First-principles data

crystal & symmetry & case & observed & method & remark & result \\
\hline
farringtonite (Mg₃(PO₄)₂) & - & - & formation enthalpy = -3780.7 kJ/mol (298 K) & r2SCAN+rVV10 & - & formation energy -2.89 eV per atom \\
As2 S2 Se1 & Cm, no. 8 & - & - & r2SCAN+rVV10 & - & density 3.63 g/cm³; cohesive energy 3.12 eV/atom \\
C1 Sc1 Ta1 & P3m1, no. 156 & - & - & rev-vdW-DF2 & - & volume 15.0 Å³ per atom \\
Ca1 H4 K2 & I4/mmm, no. 139 & - & - & DFT (r2SCAN) & - & formation energy -0.43 eV per atom \\
La1 O6 Sr2 Ta1 & P2₁/c, no. 14 & - & - & DFT (r2SCAN) & - & volume 15.1 Å³ per atom \\
Pt1 S2 Tl2 & Immm, no. 71 & - & - & r2SCAN+rVV10 & - & shear modulus 9 GPa; Young's modulus 25 GPa \\
TiMn4BeGa2 & I41/amd & - & - & DFT (r2SCAN) & - & states at Fermi level 0.42 per eV per atom \\
Ca2 O6 Re1 Ti1 & P2₁/c, no. 14 & - & - & DFT (r2SCAN) & - & largest atomic moment 1.26 μB; magnetisation 0.00 T; lead of parallel spins over the best other order -103 meV per magnetic atom \\
BiPO4 & P21/m & - & - & DFT (PBE) & - & net magnetic moment 0.00 μB per atom \\
Fe1 Mg3 O4 & C2/m, no. 12 & - & - & r2SCAN+U & - & density 4.19 g/cm³; energy above competing phases 11 meV/atom \\
Al2B2P2O11 & Imm2 & - & - & DFT (r2SCAN) & - & formation energy -2.69 eV per atom \\
KMnO2 & C2/m & - & - & r2SCAN+U+rVV10 & - & largest atomic moment 3.33 μB; magnetisation 0.00 T; lead of parallel spins over the best other order -43.2 meV per magnetic atom \\
Cd2TeI2 & P3m1 & - & - & r2SCAN+rVV10 & - & density 5.66 g/cm³; energy above competing phases 101 meV/atom; cohesive energy 2.15 eV/atom \\
Mg2SiS4 & I-42m & - & - & DFT (PBE) & - & formation energy -1.10 eV per atom \\
K4Ac7Cl25 & P21/m & - & - & DFT (r2SCAN) & - & net magnetic moment 0.00 μB per atom \\
B2 Co3 Zr1 & R3̄m, no. 166 & - & B2 Co3 Zr1 (P6/mmm): volume = 10.39 Å³/atom (diffraction) & DFT (r2SCAN) & - & volume 10.0 Å³ per atom \\
rorisite (CaClF) & P4/nmm, no. 129 & - & - & DFT (r2SCAN) & - & density 3.06 g/cm³; energy above competing phases -27 meV/atom \\
F5 N1 Rb2 W1 & I4mm, no. 107 & gap: HSE06, wavelength: 589, thickness: 500 & - & r2SCAN with independent particles and HSE06's gap, where absorption reaches 1 per μm & by direct transitions alone, 0.44 eV above the indirect gap & photon energy at which absorption reaches 1 per μm 5.17 eV \\
Li3FeF6 & R-3 & - & - & r2SCAN+U & - & theoretical least direct gap 3.86 eV \\
Ag1 As1 Ca1 & P4/nmm, no. 129 & - & - & DFT (PBE) & - & density 5.53 g/cm³; energy above competing phases 55 meV/atom; cohesive energy 3.20 eV/atom; states at Fermi level 0.01 per eV per atom \\
Rb4Mn3Cl12 & Im-3m & - & - & r2SCAN+U & - & largest atomic moment 4.06 μB; magnetisation 0.30 T; size of the spin polarisation at Fermi level 100 %; lead of parallel spins over the best other order 11 meV per magnetic atom \\
K4 Na2 S3 & Ama2, no. 40 & - & - & r2SCAN+rVV10 & - & density 2.10 g/cm³; energy above competing phases 30 meV/atom; cohesive energy 2.95 eV/atom \\
Hg3 I1 O2 & C2/m, no. 12 & - & - & r2SCAN+D4 & - & net magnetic moment 0.00 μB per atom \\
triclinic FeVO₄ & - & - & density = 3.6 g/cm³ & r2SCAN+U & - & density 3.64 g/cm³; energy above competing phases 0 meV/atom \\
C4 Gd1 & C2/m, no. 12 & - & - & DFT (r2SCAN) & - & lead of parallel spins over the best other order -24.3 meV per magnetic atom \\
Bi1 F1 O1 & R3̄m, no. 166 & - & Bi1 F1 O1 (E0_1 type, P4/nmm): density = 9.1 g/cm³ & r2SCAN+D4 & - & density 8.82 g/cm³; energy above competing phases 36 meV/atom \\
Li3Cr5NbF18 & P321 & - & - & r2SCAN+U & - & theoretical band gap 0.92 eV \\
Mg(HSO4)2·H2O & P2/c & - & - & r2SCAN+D3 & - & formation energy -1.55 eV per atom \\
Cr1 K1 Mn1 Se2 & P3m1, no. 156 & - & - & DFT (r2SCAN) & - & net magnetic moment 0.00 μB per atom \\
F6 In1 Rb2 Sc1 & Fm3̄m, no. 225 & - & - & DFT (r2SCAN) & - & volume 19.3 Å³ per atom \\
C2 Li1 Nb1 Sc2 & P6₃/mmc, no. 194 & - & - & DFT (r2SCAN) & - & net magnetic moment 0.14 μB per atom \\
Cs2RbCrO4 & P21 & species: O2, start: crystal & - & DFT (r2SCAN) & - & mass that the first step gives off as O2 1.4 % \\